According to PBEsol, alpha-germanium monotelluride has a B_0 of 45 GPa. When it is measured, the bulk modulus is 35 GPa (synchrotron powder XRD in a diamond anvil cell).
At the SevenNet-0 (machine-learned potential) level, Y4ZnP4O (P-43m) shows a lowest optical-branch frequency at the BZ center (negative for an imaginary mode) of 79.63 cm⁻¹.
According to revPBE+D3(BJ), LaHg2 (P6/mmm) (remark: without LO-TO splitting) has an ω_max(Γ) of 121 cm⁻¹.
At the PBEsol level, MnCoNi2 (C2/m) (remark: doubtful: it includes the strain energy of another functional's geometry) shows an E_f of 0.1 eV per atom.
At the PBE level, the Ag-Cu-Sn compound AgCuSn8 (C222) shows a theoretical density of 7.277 g cm⁻³, a mean nearest-neighbour (NN) spacing of 2.817 Å, a c-axis length of 6.554 Å and an average distance from the Ag site to its 8 nearest neighbors of 2.945 Å.
At the r2SCAN+D3(BJ) level, β-lithium nitride (P6_3/mmc) (+1.5% biaxial strain in the (10-10) plane) shows a calculated minimum vertical band gap of 2.770 eV.
At the PBEsol level, KCuTiN2 (P-4m2) (+1% biaxial strain in the (001) plane, other dimensions held) shows a mean nearest-neighbour (NN) spacing of 2.177 Å, a minimum first-shell coordination distance d_min of Cu of 2.022 Å and a maximum first-shell Cu–neighbour separation r_max of 2.022 Å.
At the PBE level, Na2PbGeS4 (C2/m) shows a density of electronic states g(E) within roughly 0.2 eV on either side of the Fermi level of 0.212 states/eV per atom.
According to PBE+D3(BJ), O1-nickel dioxide (-1% biaxial strain in the (0001) plane) has an energy relative to the unstrained structure of 2.663 meV/atom and a direction-averaged in-plane stress σ_ip (positive for tension) of -3.991 GPa.
According to HSEsol, cubic SrTiO3 (Pm-3m) has a calculated minimum vertical band gap of 3.577 eV. When SrTiO3 (Pm-3m) is measured, the smallest direct gap is 3.85 eV (spectroscopic ellipsometry at room temperature).
According to rSCAN, the platinum cadmium oxide Pt3CdO6 (Cmmm) (on the lattice of Pt3ZnO6) has a calculated E_g of 0.5 eV.
At the PBE+U level, Mn3AsO7 (R3m) shows a total magnetic moment per atom of 1.1 μB per atom.
At the PBEsol level, the cadmium mercury sulfide Cd3HgS4 (P-43m) shows a B_0 of 62 GPa.
At the PBEsol level, PZO (PbZrO3) (Pnma) shows a relative energy vs. the Pm-3m polymorph of -49.00 meV/atom.
At the WC level, wurtzite boron phosphide (P6_3mc) shows a direction-averaged hole mass m_h (harmonic mean) of 0.363 m_0, a G_H of 164.1 GPa, a VRH-averaged elastic modulus E of 372.9 GPa, a c11 of 414.0 GPa and a c12 of 64.13 GPa. As measured, BP (F-43m) has a shear modulus of 136 GPa and a Young's modulus of 324 GPa.
At the LDA level, Sn5SiGe6 (P3m1) (-1% biaxial strain in the (11-20) plane) shows a direction-averaged in-plane stress σ_ip (positive for tension) of -1.308 GPa.
At the PET-OMAD-S (machine-learned potential) level, the indium gallium arsenide In4GaAs5 (I-4m2) (remark: without LO-TO splitting) shows an ω_max(Γ) of 238 cm⁻¹. In the lab, In0.8Ga0.2As (alloy, F-43m) shows a highest zone-centre phonon of 250 cm⁻¹ (far-infrared reflectivity).
According to PBE, Ba5Cl2Br8 (P4/n) has an E_f of -2.4 eV per atom.
At the r2SCAN level, ZB indium(III) arsenide (+5.4% shear strain between [001] and [110]) (remark: doubtful: the gap is so narrow that the bands may be crossed or inverted) shows a calculated E_g of 0.1 eV. In the lab, unstrained InAs (sphalerite, F-43m) shows a band gap of 0.36 eV (at Γ).
At the PBE level, a 2D slab of Cr3CoS4Br4 shows an electron work function of 5.7 eV.
At the PBE level, the beryllium zinc cadmium oxide Be10ZnCdO12 (P1) (+3% biaxial strain in the (010) plane) shows a maximum first-shell Be–neighbour separation r_max of 2.004 Å and an ε_⊥ (normal to the (010) plane) of -2.142 %.
At the PBEsol level, iron digermanide (FeGe2) (Fmmm) (at 5 GPa) shows a density of electronic states g(E) within roughly 0.4 eV on either side of the Fermi level of 0.465 states/eV per atom and a highest spin magnetic moment among all atomic sites of 1.197 μ_B. In experiments on FeGe2 (tetragonal Al2Cu type, I4/mcm) at ambient pressure, the ordered moment is 1.2 μB (for Fe).
At the r2SCAN level, VMoC (P3m1) (+1% biaxial strain in the (11-20) plane) shows a density of electronic states g(E) within roughly 0.2 eV on either side of the Fermi level of 0.488 states/eV per atom, a Fermi velocity averaged over the Fermi surface of 4.729 10⁵ m/s, an energy relative to the unstrained structure of 3.985 meV/atom and a direction-averaged in-plane stress σ_ip (positive for tension) of 5.559 GPa.
According to GW (G0W0 from PBE), cesium hexafluorobismuthate (CsBiF6) (R-3) has a calculated E_g of 6.5 eV.
According to PBE+U, LiNi2BiO4 (C2/m) has an E_f of -1.4 eV per atom.
At the PBEsol level, the barium chromium antimonide BaCrSb2 (I4/mmm) (+1.6% uniaxial strain along [001], other dimensions held) shows a mean nearest-neighbour (NN) spacing of 2.996 Å, a minimum first-shell coordination distance d_min of Sb of 2.708 Å and a maximum first-shell Sb–neighbour separation r_max of 3.056 Å.
At the PBEsol level, WMoAl10 (P312) (+1% uniaxial strain along [11-20]) shows a density of electronic states g(E) within roughly 0.4 eV on either side of the Fermi level of 0.193 states/eV per atom, an energy relative to the unstrained structure of 0.964 meV/atom and a σ_uniaxial (tensile > 0) of 2.130 GPa.
According to PBE+U, the bismuth manganese cobalt oxide BiMn5Co2O12 (C2/m) has a highest spin magnetic moment among all atomic sites of 4.000 μ_B.
At the PBE level, W2MoC2Si (Amm2) (+2.25% shear strain between [001] and [010]) shows a mean nearest-neighbour (NN) spacing of 2.256 Å, a minimum first-shell coordination distance d_min of W of 2.188 Å and a maximum first-shell W–neighbour separation r_max of 2.218 Å.
At the EAM (force field) level, the Ti-Ni-Al compound TiNi2Al (Fm-3m) shows a lowest optical-branch frequency at the BZ center (negative for an imaginary mode) of 169.0 cm⁻¹.
According to PBEsol, CdHgZn2Te4 (I-4) (+0.75% uniaxial strain along [110]) has an energy relative to the unstrained structure of 0.250 meV/atom and a σ_uniaxial (tensile > 0) of 0.384 GPa.
According to LDA, EuPbTi2O6 (I-42m) (on the lattice of BaEuTi2O6) has a total magnetic moment per atom of 0.7 μB per atom.